crystal; space group; system; method; theoretical energy band gap [eV]; experiment
NiTe2; Pa-3; -; HSE06; 0.0; NiTe2 (P-3m1): band gap = 0 eV (a metal, no gap)
Mg5Se2Te3; I-4m2; ε_[001] = -0.8%, uniaxial; HSEsol; 2.9; -
GaYSc2N4; C2/m; -; HISS; 2.2; -
TeBr3; Cm; under 2 GPa; HSE06+D3; 2.9; -
Cd4MgSe2Te3; R3m; -; HISS; 1.5; -
Ga3InP3Sb; P3m1; under 1 GPa; r²SCAN+rVV10+SOC; 0.0; -
ferroelectric NbLiO3; R3c; ε_[0001] = +1.2%, uniaxial; HSE06; 5.0; unstrained NbLiO3 (R3c): band gap = 4.0 eV (approximate)
AlNb2C; R-3m; -; r²SCAN+SOC; 0.0; AlNb2C (MAX phase, P63/mmc): band gap = 0 eV (a metal, no gap)